Simulation summary

At the r2SCAN level, La2InO2 (I4/mmm) shows a calculated lowest direct bandgap of 0.38 eV.
At the HSE06 level, monazite-type neodymium arsenate (remark: 4f levels left out) shows a calculated lowest direct bandgap of 6.30 eV.
According to HSE06, Pb3TiO5 (P21) has a calculated lowest direct bandgap of 3.82 eV, a calculated fundamental gap including spin–orbit effects of 3.44 eV, a crystallographic density Dx of 7.33 g/cm³ and a ΔE vs. competing phases of 19 meV/atom.
At the HSE06 level, Ge4TeSe3 (Pmn21) shows a calculated lowest direct bandgap of 0.96 eV and a calculated fundamental gap including spin–orbit effects of 0.81 eV.
At the HSE06 level, columbite cadmium metatantalate shows a calculated lowest direct bandgap of 5.78 eV.
At the HSE06 level, YAgW2O8 (C2/m, no. 12) shows a calculated lowest direct bandgap of 4.53 eV and a calculated fundamental gap including spin–orbit effects of 4.43 eV.
According to HSE06, SrZnB2O5 (C2, no. 5) has a calculated lowest direct bandgap of 6.05 eV.
According to HSE06, SrYCuTe3 (Cmcm, no. 63) has a calculated lowest direct bandgap of 1.52 eV and a calculated fundamental gap including spin–orbit effects of 0.97 eV.
At the HSE06 level, Cu2ZnSiSeS3 (Cm, no. 8) shows a calculated lowest direct bandgap of 2.26 eV, a crystallographic density Dx of 4.32 g/cm³ and a ΔE vs. competing phases of 12 meV/atom.
According to HSE06, ordered Mg0.75Hg0.25Te (I-42m, no. 121) has a calculated lowest direct bandgap of 2.30 eV and a calculated fundamental gap including spin–orbit effects of 2.01 eV.
At the HSE06 level, BiInS2 (P21/m, no. 11) shows a calculated lowest direct bandgap of 0.25 eV and a calculated fundamental gap including spin–orbit effects of 0.00 eV.
At the HSE06 level, shcherbinaite (vanadium pentoxide) shows a calculated lowest direct bandgap of 3.63 eV. In the lab, V2O5 (Pmmn) shows a smallest direct gap of 2.3 eV (powder, diffuse reflectance).
At the HSE06 level, TmBiO3 (Ibca) (remark: 4f levels left out) shows a calculated lowest direct bandgap of 3.26 eV and a calculated fundamental gap including spin–orbit effects of 2.98 eV.
At the r2SCAN+U level, Ti2WO6 (P-31m) shows a calculated lowest direct bandgap of 0.43 eV.
According to HSE06, CaHfN2 (R-3m, no. 166) has a calculated lowest direct bandgap of 2.34 eV and a calculated fundamental gap including spin–orbit effects of 1.40 eV.
According to HSE06, Ag8Mg3Ga4MoF28 (Pm, no. 6) has a calculated lowest direct bandgap of 1.06 eV.